Computed values

LT-PtTiGe, (111) biaxial strain, ε = -1% by DFT (r2SCAN) (remark: without LO-TO splitting) => top zone-centre optical mode 256 cm⁻¹
SiO2 (silica) (space group Ima2) by revPBE (remark: doubtful: it includes the strain energy of another functional's geometry) => heat of formation -2.67 eV atom⁻¹ [experiment: SiO2 (cristobalite): formation enthalpy = -909.5 kJ/mol (298 K, marked uncertain)]
GaMo6As (space group Pm-3), (001) biaxial strain, ε = -1% by DFT-PBE (remark: doubtful) => N(E) within ~0.2 eV of E_F 0.459 states/eV per atom
BiSbSe3, two-dimensional (2D) nanosheet, in-plane strain: +2%, biaxial by DFT (r2SCAN) (remark: doubtful) => E_vac − E_VBM 5.96 eV
Mn2Fe3Co3 (space group Pmm2), +2.4% uniaxial strain along [100] by DFT-PBEsol (remark: doubtful) => longest Fe–neighbour distance in the first coordination sphere 2.491 Å, avg. transverse strain ε_T -0.484 %
rock-salt lead selenide (space group Fm-3m), (001) biaxial strain, ε = -1.6% by DFT (r2SCAN) => directionally averaged hole effective mass (harmonic mean) 0.121 m0, strain energy per atom 7.066 meV atom⁻¹, average in-plane stress (tensile positive) -2.464 GPa [experiment: unstrained PbSe (Fm-3m): hole mass = 0.34 m_e (300 K)]
Pb5C4Ge (space group P3m1) by DFT (r2SCAN) => a-axis length 3.853 Å, unit-cell edge length c 16.39 Å, theoretical density 9.118 g/cc, average nearest-neighbour interatomic distance 2.345 Å, shortest center-to-vertex distance in the C coordination polyhedron 2.273 Å, longest C–neighbour distance in the first coordination sphere 2.351 Å
CdO (cadmium oxide) (space group Fm-3m) by AM05 => volume per atom 13.1 Å³ per atom [experiment: volume = 12.94 Å³/atom (diffraction)]
Ir3TiO8 (space group C2/m) by SevenNet-l3i5 (machine-learned potential) (remark: without LO-TO splitting) => top zone-centre optical mode 708 cm⁻¹
Cr7W6 (space group R-3m), (0001) biaxial strain, ε = +0.75% by SCAN (remark: doubtful: the average over energy may be far from the value at the Fermi level itself, and can even change the other way) => N(E) within ~0.4 eV of E_F 0.979 states/eV per atom
TaNbSe5 (space group Cm), -1.5% uniaxial strain along [001] by HSE06@PBE (remark: doubtful: the step to a band edge, which was taken from another method's bands, may not hold here) => calculated band-gap energy 1.04 eV
K2PdCl4 (potassium tetrachloropalladate(II)) (space group P4/mmm), (100) biaxial strain, ε = +1.2% by PET-OMAD-S (machine-learned potential) => volume per atom 29.1 Å³ per atom [experiment: unstrained K2PdCl4 (P4/mmm): volume = 28.77 Å³/atom (diffraction)]
In2ClBr (space group P4/mmm) by DFT-PBE => volume per atom 30.3 Å³ per atom
Zn5PbSe3Te3 (space group P3m1) by PBE+U => volume per atom 28.1 Å³ per atom
GeSi2 (space group P-3m1), -1.2% uniaxial strain along [1-100] by Tersoff (force field) => lowest q = 0 optical phonon frequency ν_opt (minus sign if imaginary) 113.0 cm⁻¹
Mg3Zn5O8 (space group P3m1), P3m1 order with 12% unlike pairs by mBJ => calculated minimum direct band gap 2.921 eV
ordered Ge0.5Si0.5O2 (space group Cmmm), with the lattice vectors of SnSiO4 by TASK => calculated minimum direct band gap 2.620 eV
Pd (palladium) (space group Fm-3m) by MEAM (force field) => volume per atom 14.7 Å³ per atom [experiment: volume = 14.71 Å³/atom (diffraction)]
NbZrO4 (space group P4/mmm), under uniaxial strain of +0.8% in the [001] direction by PET-OMat-S (machine-learned potential) => volume per atom 11.0 Å³ per atom
Cr4MoN5 (space group P-6m2) by PET-OMat-S (machine-learned potential) => polycrystalline shear modulus in the Voigt-Reuss-Hill approximation 170.7 GPa, VRH-averaged elastic modulus E 441.1 GPa, C11 587.1 GPa, C12 217.8 GPa, C13 186.4 GPa, C33 856.8 GPa
Ca2SrF6 (space group I4/mmm) by DFT-PBEsol => volume per atom 14.2 Å³ per atom
ilmenite-type manganese metastannate, +1.5% strain along [1-100], no Poisson relaxation by rigid-ion Morse (force field) => strain energy per atom 2.194 meV atom⁻¹, axial stress under uniaxial loading (tensile positive) 3.800 GPa
AlGaLaSb3 (space group P3m1) by DFT-PBEsol (remark: doubtful: the gap is so narrow that the bands may be inverted) => conduction-band effective mass 0.05 m0
rhombohedral barium titanate, under uniaxial strain of +3% in the [0001] direction by PW91 (remark: doubtful) => directionally averaged hole effective mass (harmonic mean) 1.230 m0